Simulation summary

Task: estimate the DFT (PBEsol) result for D022 titanium trialuminide.
Answer: density of states within about 0.2 eV of the Fermi level 0.430 states/eV per atom, mean Fermi velocity 4.643 10⁵ m/s, Drude plasma energy (mean over directions) 4.243 eV, Drude plasma energy (in the basal plane) 4.370 eV, Drude plasma energy (along c) 3.975 eV and resistivity times mean free path, ρλ (mean over directions) 14.48 10⁻¹⁶ Ω m²

Q: What does DFT (PBE) give for K$_{3}$CsBr$_{4}$ (Pm$\bar{3}$m)?
A: The computed band gap is 4.0 eV.

Q: What does DFT (PBE) give for antifluorite lithium selenide (+1.6% axial strain in the [001] direction)?
A: The volume is 18 Å³ per atom.
In the lab, unstrained Li2Se (Fm-3m) shows a volume of 18.05 Å³/atom (diffraction).

Task: estimate the PET-OMAD-S (machine-learned potential) result for Al$_{2}$PAs (I$\bar{4}$2d).
Answer: energy of formation -0.5 eV per atom